Simulation summary

- LiPtPd2 (Cmmm): PET-OMAD-S (machine-learned potential) bulk modulus 165 GPa
- VPt$_3$S$_3$Se$_5$ (No. 8), 2D form, 1L nanosheet: rVV10 largest spin moment on one atom 1.085 μB
- CoNi$_2$Cu (No. 139), (100) surface, 7.0 Å thick: mTASK density of states within about 0.2 eV of the Fermi level 0.724 states/eV per atom, spin polarisation near the Fermi level -66.09 %, largest spin moment on one atom 2.215 μB
- Ag$_2$V$_4$O$_{11}$ (silver vanadium oxide) (No. 2): DFT-PBEsol calculated widest gap near the Fermi level 0.521 eV, calculated gap between filled and empty levels 0.521 eV [experiment: Ag2V4O11 (C2/m): band gap 2.0 eV (nanostructure, diffuse reflectance)]
- V$_4$GeSe$_8$ (No. 216), Ga dopant on a Ge site ($\mathrm{Ga_{Ge}}$), 1 out of 4: DFT-PBEsol density of states within about 0.4 eV of the Fermi level 0.493 states/eV per atom, spin polarisation near the Fermi level -13.56 %, largest spin moment on one atom 1.032 μB
- Ni$_2$PtF$_8$, film, in (001) orientation,, with a thickness of about 8 Å, orientation given in the ordered crystal's own axes: DFT-PBEsol (remark: not the ground state) net magnetic moment 0.36 μB per atom
- wurtzite-derived Mg$_2$PN$_3$, Pb dopant on a P site ($\mathrm{Pb_{P}}$), 1 out of 8: DFT-PBEsol substitution energy 7.88 eV
- Sc$_3$Cu (No. 71), (010) surface, 4.8 Å thick: DFT-HSE06 work function 3.41 eV
- TiAl$_2$Cu$_2$ (No. 166): WC density of states within about 0.4 eV of the Fermi level 0.670 states/eV per atom
- CsNa$_2$Ag$_3$P$_2$ (No. 12): DFT-HSE06 calculated band gap 1.26 eV
- SnS$_2$ (tin disulfide) (No. 122), (110) surface, 10.1 Å thick: sX-LDA calculated smallest direct gap 2.230 eV [experiment: bulk SnS2 (CdI2 type (C6), P-3m1): smallest direct gap 2.88 eV (direct transition, optical absorption)]
- 3R-silver indium oxide, Te dopant on an In site ($\mathrm{Te_{In}}$), 1 out of 7: DFT (LDA) (remark: doubtful: it includes the strain energy of another functional's geometry) substitution energy 3.07 eV
- Pt$_2$AgTe$_3$ (No. 164), neutral missing Te atom ($\mathrm{V_{Te}}$), periodic cell with 36 atoms: DFT-PBEsol (remark: doubtful: the average over energy may be far from the value at the Fermi level itself, and can even change the other way) density of states within about 0.4 eV of the Fermi level 0.329 states/eV per atom
- MoPd$_{12}$Sn$_3$ (No. 123), Sb dopant on a Sn site ($\mathrm{Sb_{Sn}}$) (site 1 of 2), 1 out of 6: r²SCAN+rVV10 density of states within about 0.4 eV of the Fermi level 0.458 states/eV per atom, spin polarisation near the Fermi level 26.87 %, net spin moment of the cell 2.849 μB, largest spin moment on one atom 1.213 μB
- TaTe$_2$ (tantalum ditelluride) (No. 187): HSE06+D3(BJ) calculated band gap 0.00 eV [experiment: TaTe2 (C2/m): band gap 0 eV (metallic, no gap)]
- TiTaNb$_2$Co$_8$ (No. 115), Sc dopant on a Nb site ($\mathrm{Sc_{Nb}}$), 1 out of 4: MS0 (remark: doubtful) net spin moment of the cell 18.01 μB
- Sc$_3$ZrO (No. 8): optPBE-vdW density of states within about 0.4 eV of the Fermi level 1.114 states/eV per atom
- Hf4InSn (P4/mcc), (101) surface, 6.5 Å film: DFT-r2SCAN surface energy 1.59 J/m²
- Ca$_2$SCl$_2$ (No. 166): HSE06+D3(BJ) volume 24.7 Å³ per atom
- Sr$_2$CuP$_2$O$_8$ (No. 12), (001) surface, 18.8 Å thick: DFT-HSE06 (remark: not the ground state) net magnetic moment 0.08 μB per atom
- USi$_3$ (uranium trisilicide) (No. 221), Y dopant on a U site ($\mathrm{Y_{U}}$), 1 out of 8: DFT-PBEsol density of states within about 0.4 eV of the Fermi level 0.803 states/eV per atom
- Ru$_2$Ir (No. 164), (10$\bar{1}$0) surface, 7.0 Å thick: DFT-r2SCAN work function 5.02 eV
- YPdBC (No. 129), neutral Pd antisite on the Y site ($\mathrm{Pd_{Y}}$), 32-atom cell, chemical potentials of the pure elements: PET-MAD-S 1.6 (machine-learned potential) formation energy 4.81 eV
- zinc-blende beryllium polonide, (110) surface, 6.2 Å thick: DFT-HSE06 ionization potential 5.33 eV